DFT results

Bi2CuO4 (space group Pbam) was studied in HSE, where its calculated least direct gap equals 3.12 eV.

LaHfTaO6 (space group Pmn2_1) (spin polarisation off) was studied in HSE, where its calculated least direct gap equals 4.98 eV and its density equals 8.20 g/cm³.

Within HSE, Ga2TiS4 (space group P3m1) is found to have a calculated least direct gap of 1.34 eV, a calculated band gap with spin-orbit coupling of 1.16 eV, a density of 3.15 g/cm³ and an energy above competing phases of 34 meV/atom.

Within HSE, Rb2NaGdH6 (space group Fm-3m) is found to have a calculated least direct gap of 3.87 eV, a calculated band gap with spin-orbit coupling of 3.49 eV, a density of 3.12 g/cm³ and an energy above competing phases of 107 meV/atom.

Within HSE, AsP2 (space group Cmc2_1) is found to have a calculated least direct gap of 1.92 eV and a calculated band gap with spin-orbit coupling of 1.23 eV.

Within r²SCAN+U, VWO5 (space group P2_12_12_1) is found to have a calculated least direct gap of 1.26 eV.

Within HSE, NaLa3GeTe3 (space group I4_132) is found to have a calculated least direct gap of 0.52 eV and a calculated band gap with spin-orbit coupling of 0.37 eV.

RbAl4Sb3Te2 (space group P-4m2) was studied in HSE, where its calculated least direct gap equals 1.68 eV.

Within HSE, CaSi2S5 (space group C2/m) is found to have a calculated least direct gap of 2.68 eV.

Within r²SCAN+rVV10, BaHgSe2 (space group Cmc2_1) is found to have a calculated least direct gap of 1.22 eV. As measured, BaHgSe2 (Pmc21) has a band gap of 1.56 eV (optical diffuse reflectance spectroscopy).

Within HSE, TlAuS2 (space group Pnnm) is found to have a calculated least direct gap of 1.10 eV, a calculated band gap with spin-orbit coupling of 0.75 eV, a density of 7.10 g/cm³ and an energy above competing phases of 48 meV/atom.

CuSbF6 (space group R-3) was studied in HSE, where its calculated least direct gap equals 0.74 eV.